DFT results

compound, space group, system, theory, remark, result, measured
Hf2Co3Ni, "R-3m, rhombohedral", "double counting: fixed, bands: r2scan, kelvin: 600", r2SCAN+DMFT at 600 K with a fixed double counting, -, relative change in resistivity for a tenfold reduction in the assumed scattering rate 79 %, -
Ta7Re4B4, Immm, -, r2SCAN meta-GGA, -, energy relative to the most stable decomposition products -1 meV/atom, -
MoCrB2, Amm2, (001) surface, r2SCAN meta-GGA, -, surface energy σ 2.87 J m⁻², -
ZnBeO2, I-42d, temperature: 300, r2SCAN meta-GGA, -, "largest principal value of the r2SCAN BTE lattice thermal conductivity tensor at 300 K 28.29 W m-1 K-1; average LTC at 300 K excluding isotope scattering, from r2SCAN Boltzmann transport calculations 28.24 W m-1 K-1; 4ph scattering rate Γ_4ph normalised by the total rate for heat-carrying modes at 300 K (BTE with r2SCAN force constants) 4.1 %; phonon mean free path at 50% cumulative lattice thermal conductivity at 300 K (BTE, r2SCAN) 156.7 nm; lattice thermal conductivity along the a axis at 300 K from the Boltzmann transport equation with r2SCAN 28.29 W m-1 K-1; lattice thermal cond. κ_latt ∥ b (T = 300 K, r2SCAN, Boltzmann eq.) 28.29 W m-1 K-1", -
stannite Cu2ZnSiTe4, I-42m, -, HSE06 hybrid DFT, -, computed direct gap E_g^dir 1.16 eV, band gap = 1.47 eV (tetragonal)
LiPrZn2Al2, "Cmmm, orthorhombic", -, r2SCAN meta-GGA, -, "phonon-limited resistivity at 300 K along the most conductive direction (r2SCAN) 24.88 micro-ohm cm; resistivity anisotropy ρ_max/ρ_min (r2SCAN) 1.23; phonon contribution to the resistivity at 77 K (Ziman formula, r2SCAN meta-GGA) 5.06 micro-ohm cm; temperature coefficient of the phonon-limited resistivity at 300 K in r2SCAN 0.358 % per K; electron mean free time in the Drude model at 300 K 9.9 fs; ħω_p (r²SCAN) 4.23 eV", -
Nb2H3, "Fdd2, orthorhombic", -, r2SCAN meta-GGA, -, D_calc 7.14 g/cm3; energy relative to the most stable decomposition products 92 meV/atom; cohesive energy of the solid 4.15 eV atom⁻¹; density of states at the Fermi energy 0.37 per eV per atom, -
willemite-II silicon nitride, -, -, r2SCAN+rVV10, -, cell volume per atom 9.5 Å3/atom, "Si3N4 (P63/m): volume = 10.40 Å³/atom (295 K, diffraction)"
iron(II) telluride (FeTe), "P6_3/mmc, hexagonal", "double counting: fixed, bands: r2scan, kelvin: 600", r2SCAN+DMFT at 600 K with a fixed double counting, -, relative change in resistivity for a tenfold reduction in the assumed scattering rate 19 %; electronic thermal conductivity κ_e in the paramagnetic state at 600 K from DMFT 9.2 W m-1 K-1, -
LiAlB4, P6/mmm, -, r2SCAN meta-GGA, -, "majority-minus-minority spin polarisation of the current 0.00 %; smallest principal value of the plasma frequency tensor 5.65 eV; maximum directional plasma frequency ω_p,max 7.05 eV; resistivity × mean free path (ρλ) 10.0 10⁻¹⁶ Ω m²; ρ_0λ along the optimal transport axis 8.6 10⁻¹⁶ Ω m²; ρ_0λ along the worst transport axis 15.2 10⁻¹⁶ Ω m²", -
β-B2O3, Cmc21, -, DD-RSH-CAM, -, computed E_g 12.96 eV, "B2O3 (α, hexagonal, P3121): band gap = 9.0 eV"
KNaAl2Bi2Sb6, Pmn21, "temperature: 600, bands: hse06, carriers: electrons, doping: 19", r2SCAN's bands fitted to HSE06's (with spin-orbit coupling), -, bandgap of the input band structure (HSE06 with SOC) 0.43 eV, -
Co2TiO6(011) slab, "P2_1/c, monoclinic", -, r2SCAN meta-GGA, -, surface energy σ 1.35 J m⁻², -
WRhPd, Imm2, -, r2SCAN with the coupling to phonons, -, r2SCAN Sommerfeld coefficient 5.93 mJ/(mol K²), -
ordered BaSn1.5Ge1.5(20-21) slab, "P-6m2, hexagonal", -, r2SCAN meta-GGA, -, surface energy σ 0.43 J m⁻², -
stannite Cu2HgSiTe4, I-42m, (001) surface, r2SCAN meta-GGA, -, surface energy σ 0.32 J m⁻², -
Cu2BeSiSe4, I-42m, -, HSE06 hybrid DFT, -, computed direct gap E_g^dir 1.74 eV, -
MgAl4Ti5N10, P3m1, -, r2SCAN meta-GGA, -, ΔH_f -1.71 eV atom⁻¹, -
Sc6In2O(110) slab, "Fm-3m, cubic", -, r2SCAN meta-GGA, -, surface energy σ 1.33 J m⁻², -
ZnBe3Se4, P63mc, -, HSE06 hybrid DFT, -, computed E_g 3.72 eV, -
ErLuH2O2, "P-4m2, tetragonal", -, DD-r2SCANH, 4f levels left out, computed E_g 5.81 eV, -
NaCuMo2N4, "R-3m, rhombohedral", -, r2SCAN+rVV10, -, D_calc 6.33 g/cm3; energy relative to the most stable decomposition products 80 meV/atom; cohesive energy of the solid 4.95 eV atom⁻¹; density of states at the Fermi energy 0.54 per eV per atom, -
Ag3Au2Sb, P4/mmm, -, r2SCAN+rVV10, -, ΔH_f 0.05 eV atom⁻¹, -
Cs3InV2O8, "P-3m1, trigonal", -, HSE06 hybrid DFT, -, computed direct gap E_g^dir 5.10 eV; computed band gap including spin-orbit coupling 5.06 eV, -